DFT results

Compound	Space group	Case	Functional	Result	measured
chalcopyrite As2CdSn	-	(100) biaxial strain, ε = -1%	HISS	calculated lowest direct bandgap 0.661 eV; energy relative to the unstrained structure 1.494 meV per atom; mean in-plane stress (negative in compression) -0.854 GPa	unstrained As2CdSn (I-42d): band gap = 0.26 eV
BaCa2O2Se2Sr	P3m1	-	DFT-HSE06	calculated lowest direct bandgap 3.625 eV	-
O8Sr6Zr	Fm-3m	at 6 gigapascals	DD-RSH-CAM	calculated lowest direct bandgap 7.030 eV	-
Al5As2Sb3	R3m	-	MN15	calculated lowest direct bandgap 2.689 eV	-